Simulation summary

With SevenNet-0 (machine-learned potential), we obtain for Co4CuAg (P4/nmm) (2 + 2 superlattice) (remark: doubtful: it relaxed to a cell whose proportions differ from the given one's by over 8%) a volume per atom of 12.1 A^3/atom.
With HSE06@PBE, we obtain for an isolated sheet of CdBr$_2$ (two layers, turned 180°, Br over Br) an electron affinity of 3.73 eV.
Calculations on hcp Cu with CHGNet 0.3.0 (machine-learned potential) yield a volume per atom of 11.8 A^3/atom. In experiments on Cu (Fm-3m), the volume is 11.79 Å³/atom (293 K, diffraction).
Calculations on Ca$_2$PdIrIn (Pmmn) (2 + 2 superlattice) with PBEsol yield a mean density of states in a window of roughly ±0.4 eV centred on E$_F$ of 0.476 states/eV per atom.
Calculations on Ba$_2$CPNIBr (Cm) (1 + 1 superlattice) with r2SCAN yield a hole eff. mass (directional harmonic avg.) of 1.954 m₀ and an optical transition energy (median) of 6.721 eV.
Calculations on Pb$_2$H$_2$O$_2$ClBr (P3m1) with HSE06 yield an optical transition energy (median) of 7.192 eV.
With r2SCAN-L, we obtain for Fe$_2$Co$_4$ZnSi (P4/nmm) (2 + 2 superlattice) a magnetic moment of 1.26 μB/atom.
Calculations on Cu4Ge2TeSSe4 (Cm) (1 + 1 superlattice) with N12 (remark: doubtful: the gap is so narrow that the bands may be inverted) yield a hole eff. mass (directional harmonic avg.) of 0.574 m₀.
Calculations on Pd$_3$CuAgSb (Pmmm) (1 + 1 superlattice) with r2SCAN yield an avg. distance from Cu to its 12 NNs of 2.793 Å.
With SevenNet-l3i5 (machine-learned potential), we obtain for NaLiB$_2$C$_2$ (P$\bar{3}$m1) (3 + 3 superlattice) a heat of formation of -0.24 eV/atom.
With LDA, we obtain for L12 Pd$_3$Pb a mean density of states in a window of roughly ±0.4 eV centred on E$_F$ of 0.469 states/eV per atom.
Calculations on Hf$_2$Zr$_2$S$_7$Te (Cm) with r2SCAN+D3(BJ) yield a volume per atom of 23.7 A^3/atom.
With HSE06, we obtain for Mg4Ta2Pd3Pt3 (Pmma) (2 + 2 superlattice) a calculated band gap of 0.00 eV.
Calculations on Mg$_4$S$_2$SeTe (P$\bar{4}$m2) with HSE06 yield a volume per atom of 26.0 A^3/atom.
Calculations on Ir2SnGe (P-6m2) (1 + 1 superlattice) with SOGGA yield a volume per atom of 17.5 A^3/atom.
Calculations on Hf$_2$CoPd (Amm2) with LAK (remark: doubtful: it includes the strain energy of another functional's geometry) yield a heat of formation of -0.28 eV/atom.